Computed values

SevenNet-0 (machine-learned potential) predicts that HfMn2P2 (I4/mmm) (remark: without LO-TO splitting) has a highest optical phonon frequency at Γ of 397 cm^-1.

LDA gives rock-salt YS (Fm-3m) (remark: without LO-TO splitting) a highest optical phonon frequency at Γ of 311 cm^-1.

PET-OMat-S (machine-learned potential) predicts that GdAu2Mg (Fm-3m, no. 225) (remark: without LO-TO splitting) has a highest optical phonon frequency at Γ of 179 cm^-1.

MACE-MPA-0 (machine-learned potential) predicts that Mg2Cd3Se4Te (Imm2) (remark: without LO-TO splitting) has a highest optical phonon frequency at Γ of 272 cm^-1.

HSE06 predicts that MnSTe (F-43m, no. 216) (remark: without LO-TO splitting) has a highest optical phonon frequency at Γ of 503 cm^-1.

EAM (force field) predicts that Pd2AgCu3 (Fddd, no. 70) (remark: without LO-TO splitting) has a highest optical phonon frequency at Γ of 223 cm^-1.

PBEsol gives ordered TiSi0.5Ge0.5O4 (I-4m2, no. 119) (remark: without LO-TO splitting) a highest optical phonon frequency at Γ of 975 cm^-1.

PBEsol gives MnPt5Zn4 (P4/mmm) (remark: without LO-TO splitting) a highest optical phonon frequency at Γ of 252 cm^-1.

PBEsol gives MnHg3Se4 (P-43m, no. 215) (remark: without LO-TO splitting) a highest optical phonon frequency at Γ of 214 cm^-1.

MACE-MPA-0 (machine-learned potential) gives IrRh2CoAl4 (R-3m, no. 166) (remark: without LO-TO splitting) a highest optical phonon frequency at Γ of 333 cm^-1.

PBEsol predicts that K2PtCl6 (P4/mnc) (remark: without LO-TO splitting) has a highest optical phonon frequency at Γ of 343 cm^-1. In the lab, K2PtCl6 (cubic, Fm-3m) shows a highest zone-centre phonon of 346 cm⁻¹ (powder, Raman and INS).

SevenNet-l3i5+D3(BJ) (machine-learned potential) predicts that AuAs3O6 (P2/m, no. 10) (remark: doubtful: it relaxed to a cell whose proportions differ from the given one's by over 8%; without LO-TO splitting) has a highest optical phonon frequency at Γ of 654 cm^-1.